Simulation summary

## trirutile LiNiFeF₆ (P4₂nm)
r²SCAN results
formation energy: -2.63 eV per atom

## MgSiN₂ (magnesium silicon nitride) (R3̄m)
r²SCANh results
net magnetic moment: 0.00 μB per atom

## Mn₃FeB₄ (Imm2)
GGA-PBE results
density: 6.64 g/cm³
energy above competing phases: 9 meV/atom
cohesive energy: 5.66 eV/atom
states at Fermi level: 0.54 per eV per atom

## MnFeO₃ (C2/c)
r²SCAN+U results
largest atomic moment: 3.84 μB
magnetisation: 0.00 T
lead of parallel spins over the best other order: -119 meV per magnetic atom

## Mg2NI (P21/c)
r²SCAN results
density: 3.44 g/cm³
cohesive energy: 3.37 eV/atom

## LiBiF₆ (lithium hexafluorobismuthate) (R3̄)
a learned potential, at 300 K with vibrations, on a structure that the potential relaxed and DFT didn't results
volume at 300 K with vibrations by a learned potential: 13.54 Å³ per atom
experimental value: volume 13.55 Å³/atom (diffraction)

## Li₂BeSiO₄ (lithium beryllium silicate) (I4̄2m)
r²SCAN results
density: 2.78 g/cm³
cohesive energy: 5.62 eV/atom
experimental value: Li2BeSiO4 (liberite, Pc): density 2.69 g/cm³ (from X-ray cell)

## NaPF6 (R-3)
GGA-PBE results
bulk modulus: 8 GPa

## Na₂IrO₄ (C2/c)
r²SCAN+rVV10 results
net magnetic moment: 0.00 μB per atom

## CsAu (caesium auride) (Pnma), start: r²SCAN
G0W0 from r²SCAN results
least direct gap by G0W0 from r2SCAN: 1.45 eV
excess of the least direct gap over the band gap by G0W0 from r2SCAN: 0.00 eV

## Cr₇O₁₂ (P312)
r²SCAN+U results
net magnetic moment: 0.63 μB per atom

## Ag₂TeI₆ (C2)
r²SCAN results
density: 5.13 g/cm³
energy above competing phases: 20 meV/atom
cohesive energy: 1.92 eV/atom

## RbZn₂P₃ (Imm2)
r²SCAN results
net magnetic moment: 0.00 μB per atom

## Ba2NiCrO6 (Fm-3m)
r²SCAN+U results
largest atomic moment: 1.70 μB
magnetisation: 0.00 T
lead of parallel spins over the best other order: -24 meV per magnetic atom

## ZnIn₂Br₄ (P2₁)
r²SCAN+rVV10 results
formation energy: -0.85 eV per atom

## Pd (Fm-3m), no spin
GGA-PBE results
formation energy: 0.00 eV per atom